compound, symmetry, case, theory, result, experiment
PtSc6Cl10, No. 2, -, hybrid DFT (HSE06), calculated smallest valence-to-conduction band separation at the same k-point 1.36 eV, -
Li2CuIn, No. 216, -, DFT (r2SCAN), calculated energy band gap 0.0 eV, -
CsBrF, No. 139, -, DFT (r2SCAN), total (electronic + ionic) dielectric constant 10, -
Ca5Pd6Ge6, No. 229, temperature: 1200, "PET-MAD, by classical dynamics at 300 K", linear expansion coefficient α at room temperature from uMLIP molecular dynamics 14.9 ×10⁻⁶ K⁻¹, -
GaPO4 (gallium(III) phosphate), No. 20, -, r²SCAN+rVV10, total (electronic + ionic) dielectric constant 5, "GaPO4 (P3121): static permittivity = 6.1 (along a, constant stress)"
CdHSBr, No. 186, -, HSE06+D3, net magnetic moment μ 0.0 Bohr magnetons per atom, -
Sr2Pt, Fm-3m, -, r²SCAN+rVV10, net magnetic moment μ 0.0 Bohr magnetons per atom, -
BiO (bismuth(II) oxide), No. 166, -, DFT-LDA, net magnetic moment μ 0.0 Bohr magnetons per atom, -
NaH (sodium hydride), No. 216, -, DFT (r2SCAN), total (electronic + ionic) dielectric constant 6, -
RbMg2InCl6, No. 225, -, HSE06+D3, net magnetic moment μ 0.0 Bohr magnetons per atom, -
W2Te3O15, No. 15, -, DFT (r2SCAN), ΔHf -1.5 eV per atom, -
Hf2ON2, No. 71, -, DFT (r2SCAN), net magnetic moment μ 0.0 Bohr magnetons per atom, -
Cu2O (red copper oxide), No. 227, -, hybrid DFT (HSE06), average volume per atom 25 Å³ per atom, Cu2O (Pn-3m): volume = 12.97 Å³/atom (diffraction)
LiPt, No. 194, -, DFT (PBEsol), "lowest principal resistivity ρ_min at room temperature (phonon scattering only) 3.31 μΩ cm; ρ_max/ρ_min over crystal directions 4.02; square-wire resistivity ρ (w = 8 nm, T = 300 K) 7.6 μΩ cm", -
Li2Al5H, No. 166, -, DFT (r2SCAN), "lowest principal resistivity ρ_min at room temperature (phonon scattering only) 5.69 μΩ cm; ρ_max/ρ_min over crystal directions 10.07; r2SCAN electron-phonon resistivity at 77 K in the Ziman approximation 0.73 μΩ cm; phonon-limited temperature coefficient of resistivity α (r2SCAN, 300 K) 0.409 % per K; Drude relaxation time at room temperature (r2SCAN) 13.3 fs; ħω_p (r²SCAN) 6.73 eV", -
KPb3SbTe5, No. 160, -, r²SCAN+rVV10, density ρ 6.75 g/cc; signed distance to the hull of all other phases (positive above) 3 meV/atom; cohesive energy per atom 3.09 eV per atom, -